Simulation summary

TaWIr₂ in No. 123 / MACE-MPA-0 (machine-learned potential) (remark: without LO-TO splitting) / highest zone-center phonon: 172 cm⁻¹
BaAl₂HfO₆ in No. 155 / HSE06@PBE / computed band gap: 5.06 eV
Hf₃N₄ in No. 227 / SCAN / computed smallest direct gap: 1.391 eV; vs observed: Hf3N4 (I-43d): band gap = 2.05 eV (soft X-ray absorption and emission spectroscopy)
In₃Al₂BN₆ in No. 157 / HSE06@PBE / computed band gap: 1.95 eV
B4 MgO, +0.8% uniaxial strain along [11-20] / MACE-MPA-0 (machine-learned potential) / energy relative to the unstrained cell: 0.319 meV/atom / uniaxial stress, positive in tension: 1.033 GPa
Pb₂ZrTiO₆ in No. 107 / SCAN / computed smallest direct gap: 3.189 eV
Ba₃LaTaAl₃O₁₂ in No. 38 / PW91 / computed band gap: 0.00 eV
Ti6IrAu in Pm-3 / PBEsol / volume: 15.6 Å³ per atom
zinc-blende ZnS in F-43m, -0.75% uniaxial strain along [111] / GW (G0W0 from PBE) / computed smallest direct gap: 3.315 eV; vs observed: unstrained ZnS (zincblende, F-43m): band gap = 3.66 eV (300 K, direct)
Ti₄W₃IrSi₈ in No. 6, +1% uniaxial strain along [010] / PBEsol / volume: 14.2 Å³ per atom
Cs₂SeBr₆ in No. 225, -1% biaxial strain in the (001) plane / HSE06@PBE / computed band gap: 2.54 eV
Hf₂Ti₂CN₃ in No. 160, +1% biaxial strain in the (0001) plane / AM05 / density of states within about 0.2 eV of the Fermi level: 0.372 states/eV per atom
CuPt-ordered GaAlAs2 in R3m, +2.4% uniaxial strain along [0001] / PET-OMAD-S (machine-learned potential) / lowest optical phonon at the zone centre (negative if imaginary): 63.03 cm⁻¹
zinc-blende CdTe in F-43m / PBE (remark: doubtful) / mean electronic relative permittivity: 9.639 / long-wavelength refractive index (mean over directions): 3.105; vs observed: electronic permittivity = 7.2 (zincblende, 300 K), refractive index = 2.84 (at 1000 nm, wavelength approximate)
ordered Ta₀.₂₅Nb₀.₇₅N in No. 187 / LDA / volume: 10.3 Å³ per atom
AlBN₂ in No. 187 / LDA / volume: 10.7 Å³ per atom
Sr₇CaTi₈O₂₄ in No. 221, +1% biaxial strain in the (111) plane, other dimensions held / PBE / energy relative to the unstrained cell: 2.721 meV/atom / mean in-plane stress, positive in tension: 3.882 GPa
MnCoPdCu in Pmm2 / PBE / magnetic moment: 1.45 μB per atom
GeSi2C2Sn in P3m1, +2.25% biaxial strain in the (0001) plane / PBE+rVV10L / computed band gap: 0.00 eV
FeCoO₄, two-dimensional (2D) nanosheet, +1% biaxial strain in its plane / RPBE / magnetic moment: 0.47 μB per atom
TiSi2O6 in C2, -2.4% biaxial strain in the (001) plane, other dimensions held / PBE0 / computed smallest direct gap: 6.984 eV
NaCd₂ in No. 227 / PBEsol / density of states within about 0.2 eV of the Fermi level: 0.336 states/eV per atom
AlScInN₃ in No. 12, C2 order with 57% unlike pairs / PBEsol / hole mass (harmonic mean over directions): 0.559 m_e / energy relative to the Imm2 order: -14.13 meV/atom
HfWO4 in Pc, +1% biaxial strain in the (001) plane / LDA / volume: 10.6 Å³ per atom